First-principles data

crystal, space group, case, experiment, method, remark, result
monoclinic indium orthotantalate, -, "(001) face, 7.8 Å film", -, r2SCAN, -, electron affinity (EA) 3.69 eV
Sn2SiGe3, No. 44, "(100) face, 6.3 Å film, hydrogen-capped", -, PBEsol, -, VBM depth below vacuum 4.51 eV
GaNbO4 (gallium orthoniobate), No. 65, "(010) face, 10.0 Å film", -, PBEsol, -, theoretical electronic band gap 1.69 eV
Ru2TaSc, No. 225, "(110) face, 6.7 Å film", -, PBEsol, doubtful, DOS at the Fermi level 0.948 states/eV per atom
WSeTe, -, "Sb substituting for W in a sheet, 1 in 12", -, vdW-DF-cx, -, theoretical ε(lowest unoccupied) − ε(highest occupied) 0.000 eV
Al2Ga2N3P, No. 156, -, -, PBE, -, N(E) within ~0.4 eV of EF 0.059 states/eV per atom
In2GaSe2S, Cm, "sheet, 1 layer", -, PBE+D3(BJ), -, average nearest-neighbor distance 2.526 Å; separation of the outermost nuclei along the surface normal 5.451 Å; cell length a 3.883 Å; b lattice parameter 20.23 Å
In2Ba3O5F2, No. 139, -, "a = 4.18, c = 22.82 Å (joint powder X-ray and neutron refinement)", PBEsol, -, cell length a 4.186 Å; cell length c 22.54 Å
akimotoite (MgSiO3), R-3, "(11-20) surface, 9.4 Å film", -, SevenNet-l3i5 (machine-learned potential), -, surface formation energy 1.33 J/m^2
FeB-type TiSi, Pnma, "(001) surface, 12.5 Å film", -, PBEsol, -, vacuum work function 4.12 eV
ordered Zr0.5Ti0.5Se2, No. 10, "two-dimensional crystal, 3 layers", -, PBE+D3(BJ), doubtful, N(E) within ~0.2 eV of EF 0.178 states/eV per atom
PdIr2, No. 139, "indium atom occupying a palladium lattice site, under -0.8% of biaxial strain in the (001) plane, 20% In", -, PBEsol, -, cell length a 2.699 Å; cell length c 11.87 Å; mean distance between the dopant and its 12 nearest neighbours 2.780 Å; volume change per atom 1.891 %
HfTiO4, P21212, "Nb substituting for Ti, 1 in 4", -, optB88-vdW, doubtful: it includes the strain energy of another functional's geometry, substitutional energy 1.99 eV
TiV2HfO8, No. 47, -, -, PBE, doubtful: it includes the strain energy of another functional's geometry, E_f -2.69 eV/atom
Ga2TeSe, R3m, "Bi substituting for Se, under -1.2% of biaxial strain in the (0001) plane (on the ordered crystal's own axes), 1 in 7", -, LDA, -, theoretical ε(lowest unoccupied) − ε(highest occupied) 0.000 eV
NaFeAs (sodium iron arsenide), No. 129, "copper atom occupying an iron lattice site, 25% Cu", -, PBEsol, "doubtful: the cells may be in different spin or electronic states, so their differences needn't come from the stated change", N(E) within ~0.4 eV of EF 0.575 states/eV per atom; spin polarisation near the Fermi level -20.02 %; cell spin magnetic moment 2.477 μB; largest local spin magnetic moment μ_spin 1.976 μB